{"formula": "Cu2ZnSnS4 (CZTS)", "sg": "I-42m", "xc": "hybrid DFT (HSE06)", "calculated E_g (direct) [eV]": 1.16}
{"formula": "Ba2RuH6", "sg": "Fm-3m", "xc": "hybrid DFT (HSE06)", "calculated E_g (direct) [eV]": 3.45, "volumetric mass density [g/cm³]": 4.93}
{"formula": "Li3Fe2O5", "sg": "C2/m", "xc": "r2SCAN+U", "calculated E_g (direct) [eV]": 0.68}
{"formula": "SiHF3", "sg": "R3m", "xc": "hybrid DFT (HSE06)", "calculated E_g (direct) [eV]": 10.47}
{"formula": "AlAsO4", "sg": "C2221", "xc": "hybrid DFT (HSE06)", "calculated E_g (direct) [eV]": 6.22}
{"formula": "NaMgAs", "sg": "F-43m", "xc": "hybrid DFT (HSE06)", "calculated E_g (direct) [eV]": 1.69}
{"formula": "rutile tin dioxide", "sg": "P4_2/mnm", "xc": "hybrid DFT (HSE06)", "calculated E_g (direct) [eV]": 2.93, "volumetric mass density [g/cm³]": 6.94, "E_compound − E_competing phases [meV per atom]": -459, "observed": "band gap 3.6 eV (n-type), density 7 g/cm³ (288 to 298 K)"}
{"formula": "SbNH3Cl7", "sg": "P1", "xc": "DFT (r2SCAN)", "calculated E_g (direct) [eV]": 2.61}
{"formula": "Ra2P2S6", "sg": "P2_1/c", "xc": "hybrid DFT (HSE06)", "calculated E_g (direct) [eV]": 4.34}
{"formula": "ScMoO2(OH)2", "sg": "Fdd2", "xc": "r2SCAN+U", "calculated E_g (direct) [eV]": 3.36}
{"formula": "P2I2Br2", "sg": "P-1", "xc": "hybrid DFT (HSE06)", "calculated E_g (direct) [eV]": 2.87}
{"formula": "Ru2HfSi", "sg": "Fm-3m", "xc": "hybrid DFT (HSE06)", "calculated E_g (direct) [eV]": 0.91}
{"formula": "Ba2NbSbO6", "sg": "R3", "xc": "hybrid DFT (HSE06)", "calculated E_g (direct) [eV]": 3.69}
{"formula": "DyInS3", "sg": "R32", "xc": "hybrid DFT (HSE06)", "remark": "4f levels left out", "calculated E_g (direct) [eV]": 2.29}
{"formula": "GaAlTe2", "sg": "P6_3mc", "xc": "hybrid DFT (HSE06)", "calculated E_g (direct) [eV]": 1.95}
{"formula": "Ag5SbTe4", "sg": "Cmc2_1", "xc": "hybrid DFT (HSE06)", "calculated E_g (direct) [eV]": 0.64}
{"formula": "KVMoO6", "sg": "Pnma", "xc": "DFT (r2SCAN)", "calculated E_g (direct) [eV]": 3.00}
{"formula": "Ba2CdWO6", "sg": "R-3", "xc": "hybrid DFT (HSE06)", "calculated E_g (direct) [eV]": 4.85, "calculated E_g^SOC [eV]": 4.59, "volumetric mass density [g/cm³]": 7.60, "E_compound − E_competing phases [meV per atom]": -29}
{"formula": "LiFeO2 (lithium iron(III) oxide)", "sg": "P2_1", "xc": "r2SCAN+U", "calculated E_g (direct) [eV]": 3.46}
{"formula": "NdO(OH)", "sg": "P21/m", "xc": "hybrid DFT (HSE06)", "remark": "4f levels left out", "calculated E_g (direct) [eV]": 5.61}
{"formula": "SiS2", "sg": "P41212", "xc": "hybrid DFT (HSE06)", "calculated E_g (direct) [eV]": 3.87}
{"formula": "Cs4Au2(CN)Cl", "sg": "R3m", "xc": "r2SCAN+rVV10", "calculated E_g (direct) [eV]": 3.20}
{"formula": "Ho2HfO4Br2", "sg": "Ccce", "xc": "DFT (PBE)", "remark": "4f levels left out", "calculated E_g (direct) [eV]": 4.51}
{"formula": "V2O5 (vanadium pentoxide)", "sg": "I2_13", "xc": "DFT (r2SCAN)", "calculated E_g (direct) [eV]": 3.27, "observed": "V2O5 (Pmmn): smallest direct gap 2.3 eV (powder, diffuse reflectance)"}